## Dion–Jacobson layered perovskite CsBiNb2O7, S(O) (site 4 of 4), dopant: S, 7.14%
HSE results
cell length a: 11.53 Å
b: 5.628 Å
unit-cell edge length c: 5.726 Å
mean dopant–neighbour distance over the 2 closest atoms: 2.440 Å
relative variation of the volume per atom: 7.257 %

## Sc4SnC2Se (P-6m2), (11-20)-oriented surface, 5.1 Å slab
GGA-PBEsol results
electron affinity (EA): 3.5 eV

## Ba2Si (Pnma)
GGA-PBEsol results
V/N: 36 Å3/atom

## FeCo3Pd3 (Imm2), (100)-oriented surface, 6.6 Å slab
r²SCAN results
density of states within about 0.2 eV of the Fermi energy: 0.636 states/eV per atom
electron spin polarization in an energy window around E_F: -52.61 %
highest spin magnetic moment among all atomic sites: 3.231 Bohr magnetons

## Al24GeP15As4Sb4 (Cm)
r²SCAN results
cell length a: 13.87 Å
b: 15.80 Å
unit-cell edge length c: 11.95 Å

## ordered Ta0.25Nb0.75Al3 (P2/m), Nb(Al)⁰ (site 6 of 6), 32-atom supercell
r2SCAN+SOC results
density of states within about 0.4 eV of the Fermi energy: 0.224 states/eV per atom

## Mg4Pd5Cu (P4/mmm)
rev-vdW-DF2 results
density of states within about 0.4 eV of the Fermi energy: 0.306 states/eV per atom

## FeCo4Al5 (P4/mmm), Vac(Fe)⁰, 40-atom supercell, referenced to the pure elements
GGA-PBEsol results
ΔE_f: 1.0 eV

## Ca2Au2Al (C2/c), (100) surface, 14.8 Å film
GGA-PBEsol results
density of states within about 0.2 eV of the Fermi energy: 0.517 states/eV per atom

## WTi2VC4 (C2/m), (010) surface, 7.5 Å film
HSEsol results
density of states within about 0.2 eV of the Fermi energy: 0.277 states/eV per atom

## NaF3 (R-3m), (11-20)-oriented surface, 7.4 Å slab
r²SCAN results
surface formation energy: 0.3 J/m2

## SrPdCuAsSb (P4/nmm), (100) surface, 6.8 Å film
r²SCAN results
remark: doubtful
density of states within about 0.2 eV of the Fermi energy: 0.567 states/eV per atom

## RhPtGe (F-43m), (110)-oriented surface, 8.1 Å slab
MS-PBEl results
work function φ: 4.8 eV

## BiSb3 (R-3m)
SCAN results
V/N: 32 Å3/atom

## BaMn2Ge2 (I4/mmm)
GGA-PBEsol results
density of states within about 0.2 eV of the Fermi energy: 0.607 states/eV per atom
electron spin polarization in an energy window around E_F: -47.72 %
highest spin magnetic moment among all atomic sites: 2.266 Bohr magnetons
experiment: ordered moment = 3.66 μB (for Mn, 2 K, neutron powder diffraction)

## rutile GeO2, Be(Ge), 1 of 8 replaced
GGA-PBEsol results
remark: doubtful: the moment doesn't fit the electron count, so bands are partly filled on this k-mesh
net spin magnetic moment per cell: 0.862 Bohr magnetons
highest spin magnetic moment among all atomic sites: 0.106 Bohr magnetons

## HfPdCuSi2 (I-4m2), (100) surface, 7.5 Å film
LDA results
work function φ: 4.6 eV

## Ni3Ag3Sn2 (R-3m), (11-20)-oriented surface, 6.5 Å slab
GGA-PBEsol results
work function φ: 4.6 eV

## Nb5Ru6Pd (Immm), (010)-oriented surface, 10.1 Å slab
HSEsol results
computed energy band gap: 0.0 eV

## BaSr2FeO5 (Immm), (010)-oriented surface, 8.8 Å slab
r²SCAN results
surface formation energy: 1.3 J/m2

## TbTl3 (Pm-3m)
LDA results
remark: not the ground state
density of states within about 0.2 eV of the Fermi energy: 3.114 states/eV per atom
average electron speed at the Fermi level: 1.234 10⁵ m/s
electron spin polarization in an energy window around E_F: -84.56 %
highest spin magnetic moment among all atomic sites: 5.755 Bohr magnetons

## Si2AsNO (P21)
LDA results
computed energy band gap: 2.6 eV

## La3NPSb (P21/m), (110)-oriented surface, 11.5 Å slab
vdW-DF3-opt1 results
remark: doubtful: it includes the strain energy of another functional's geometry
surface formation energy: 0.9 J/m2

## ordered In0.8Al0.2P0.4Sb0.6 (Cm), (010)-oriented surface, 6.5 Å slab
EV93 results
ionisation energy: 4.6 eV

## Rh2CoSe6 (C2/m), (110)-oriented surface, 10.7 Å slab
HSE results
remark: doubtful: it includes the strain energy of another functional's geometry
surface formation energy: 1.2 J/m2

## Y2Ni3TiGe4 (P-4m2), Pd(Ni) (8-fold site), 1 of 12 replaced
vdW-DF2 results
density of states within about 0.4 eV of the Fermi energy: 0.529 states/eV per atom

## CuInSTe (Cc), (010)-oriented surface, 4.1 Å slab
PET-MAD-S 1.6 (machine-learned potential) results
surface formation energy: 0.3 J/m2

## ordered Sr0.5Ca0.5Te2 (P4/nbm)
GGA-PBEsol results
computed E_LUMO − E_HOMO: 0.000 eV

## Hg3ZnSe4 (I-42m), (100) surface, 9.0 Å film
GGA-PBEsol results
computed minimum vertical band gap: 0.885 eV

## La3Mn2N5 (Immm), (010) surface, 7.5 Å film
r²SCAN results
remark: not the ground state
density of states within about 0.2 eV of the Fermi energy: 0.179 states/eV per atom
electron spin polarization in an energy window around E_F: 34.72 %
highest spin magnetic moment among all atomic sites: 2.937 Bohr magnetons

## MgSc2Ir (Fm-3m), (110)-oriented surface, 7.0 Å slab
GGA-PBEsol results
work function φ: 4.0 eV

## Cr3Pt5 (Cmmm)
GGA-PBEsol results
remark: doubtful
density of states within about 0.4 eV of the Fermi energy: 0.939 states/eV per atom
electron spin polarization in an energy window around E_F: 37.90 %
polycrystalline shear modulus in the Voigt-Reuss-Hill approximation: 132.5 GPa
E_VRH: 336.0 GPa
highest spin magnetic moment among all atomic sites: 2.570 Bohr magnetons
ν_H: 0.268